{"compound": "ordered Sn0.25Ge0.625Si0.125", "space_group": "Pm", "method": "HSE06", "remark": "doubtful: the step to a band edge, which was taken from another method's bands, may not hold here", "calculated band gap [eV]": 0.00}
{"compound": "TlIn2P3", "space_group": "P3m1", "method": "r2SCAN", "remark": "doubtful: it includes the strain energy of another functional's geometry", "formation energy [eV/atom]": -0.20}
{"compound": "cubic double perovskite cesium silver indium bromide", "method": "MACE-MPA-0 (machine-learned potential)", "formation energy [eV/atom]": -1.32}
{"compound": "In3Ga2P4As", "space_group": "R3m", "method": "PBE", "lowest optical phonon at the zone centre (negative if imaginary) [cm⁻¹]": 37.19}
{"compound": "Ta2NbGe4Si2", "space_group": "C222", "system": "(001) facet, 6.7 Å thick", "method": "PBE", "work function [eV]": 4.26}
{"compound": "NiCu", "system": "slab model of the (101) surface, approximately 8 Å thick, {111} in cubic notation, with aluminum replacing the outermost copper", "method": "RPBE", "calculated band gap [eV]": 0.00}
{"compound": "rhombohedral perovskite potassium niobium oxide", "system": "sodium incorporated on the potassium sublattice (Na_{K}), 1 of 7 replaced", "method": "PBEsol", "calculated widest gap near the Fermi level [eV]": 2.126, "calculated gap between filled and empty levels [eV]": 2.126}
{"compound": "RhGe (rhodium germanide)", "space_group": "Pnma", "method": "PBE", "formation energy [eV/atom]": -0.54, "experiment": "formation enthalpy -113.8 kJ/mol, or -0.5897 eV/atom (direct synthesis calorimetry)"}
{"compound": "Ga6PAs3Sb2", "space_group": "P3m1", "method": "PBE", "lattice constant a [Å]": 4.137, "lattice constant c [Å]": 20.47}
{"compound": "L12 PtAu3", "method": "WC", "calculated band gap [eV]": 0.00}
{"compound": "half-Heusler MgCuBi", "space_group": "F-43m", "method": "rSCAN", "density of states within about 0.4 eV of the Fermi level [states/eV per atom]": 0.150}
{"compound": "Ag (elemental silver)", "system": "(111) facet, 14.0 Å thick", "method": "rev-vdW-DF2", "remark": "doubtful: it includes the strain energy of another functional's geometry", "surface energy [J/m2]": 0.99, "experiment": "Ag (Fm-3m): mean surface energy 1.14 J/m² (crystal-vapour)"}
{"compound": "WMoC", "space_group": "P3m1", "system": "neutral vacancy on the tungsten sublattice (V_{W}), periodic cell with 27 atoms", "method": "PBEsol", "density of states within about 0.4 eV of the Fermi level [states/eV per atom]": 0.448}
{"compound": "ZnCdIn2Al2O8", "space_group": "Imm2", "method": "r2SCAN", "mean distance from Zn to its 4 nearest neighbours [Å]": 2.058}
{"compound": "2H-CuAlO2", "space_group": "P63/mmc", "method": "HSE06", "calculated widest gap near the Fermi level [eV]": 3.521, "calculated gap between filled and empty levels [eV]": 3.521}
{"compound": "2H-tungsten telluride", "space_group": "P63/mmc", "system": "2D slab, 1-layer slab", "method": "PBE+SOC", "electron affinity [eV]": 3.62}
{"compound": "BN (boron nitride)", "space_group": "P-6m2", "method": "LDA", "formation energy [eV/atom]": -1.51, "experiment": "BN (P63/mmc): formation enthalpy -250 kJ/mol (298 K, NIST-JANAF thermochemical tables)"}
{"compound": "Al6SbP2As3", "space_group": "P31m", "system": "(10-10) facet, 18.1 Å thick", "method": "HSE06@PBE", "ionization energy [eV]": 5.67}
{"compound": "RbAlHf2O6", "space_group": "P4/mmm", "method": "mBJ", "hole mass (harmonic mean over directions) [m_e]": 2.946}
{"compound": "C54-titanium disilicide", "system": "(001) facet, 6.4 Å thick", "method": "PBEsol", "work function [eV]": 3.87, "experiment": "TiSi2 (Fddd): work function 3.95 eV"}
{"compound": "ordered Sn0.5Ge0.5O2", "space_group": "P21/c", "method": "MACE-MPA-0 (machine-learned potential)", "volume [Å³/atom]": 11.1}
{"compound": "MoSTe", "space_group": "R3m", "system": "2D slab, 1-layer slab", "method": "HSE06", "calculated smallest direct gap [eV]": 2.075}
{"compound": "InGaAsSb", "space_group": "P3m1", "system": "(11-20) facet, 8.7 Å thick", "method": "PBE+D4", "remark": "doubtful: it includes the strain energy of another functional's geometry", "surface energy [J/m2]": 0.58}
{"compound": "FeCoNi", "space_group": "I4mm", "method": "MEAM (force field)", "lowest optical phonon at the zone centre (negative if imaginary) [cm⁻¹]": 130.3}
{"compound": "TiOCl (titanium(III) oxychloride)", "space_group": "Pmmn", "method": "LDA", "density of states within about 0.2 eV of the Fermi level [states/eV per atom]": 0.525}
{"compound": "PdTeSe", "space_group": "P3m1", "system": "(11-20) facet, 5.9 Å thick", "method": "PBEsol", "surface energy [J/m2]": 0.73}
{"compound": "wurtzite aluminum antimonide", "space_group": "P63mc", "system": "(11-20) facet, 8.8 Å thick", "method": "TPSS", "remark": "doubtful: it includes the strain energy of another functional's geometry", "surface energy [J/m2]": 0.49}
{"compound": "Bh-ordered CoPt", "method": "r2SCAN", "net magnetic moment [μB/atom]": 1.16, "experiment": "CoPt (CuAu type, P4/mmm): saturation moment per atom 1 μB (0 K, ordered state)"}
{"compound": "AlB2N3", "space_group": "Cm", "method": "PBE", "volume [Å³/atom]": 8.8}
{"compound": "Hf3ZrSe6Te2", "space_group": "Pm", "method": "PBE+D3(BJ)", "lattice constant a [Å]": 6.503, "lattice constant b [Å]": 3.757, "lattice constant c [Å]": 12.55}
{"compound": "MgV2O6 (magnesium metavanadate)", "space_group": "C2/m", "system": "(110) facet, 9.8 Å thick", "method": "LDA", "ionization energy [eV]": 7.63}
{"compound": "Nb2WMoS8", "space_group": "Pmm2", "system": "indium incorporated on the niobium sublattice (In_{Nb}) (site 2 of 2), 1 of 4 replaced", "method": "optB88-vdW", "substitution energy [eV]": 4.31}